Calculated properties

With PBE+D3(BJ), we obtain for TaWAs2Cl2 (space group P-6m2, hexagonal) (at 6 GPa) a computed bandgap of 0.00 eV.

With rSCAN, we obtain for lanthanum ruthenium germanide (LaRu2Ge2) (space group I4/mmm, tetragonal) a computed bandgap of 0.00 eV.

Calculations on Mo2Se3Te (space group P3m1, trigonal) (-3% biaxial strain in the (0001) plane) with GW (G₀W₀@PBE) (remark: doubtful) yield a computed bandgap of 0.85 eV. When Mo2Se3Te (alloy, P63/mmc) is measured, the optical gap is 1.42 eV (1 layer, photoluminescence peak).

Calculations on Ge3Si5 (space group Pmm2, orthorhombic) (+1.5% biaxial strain in the (001) plane) with GW (G₀W₀@PBE) (remark: doubtful: the step to a band edge, which was taken from another method's bands, may not hold here) yield a computed bandgap of 0.73 eV.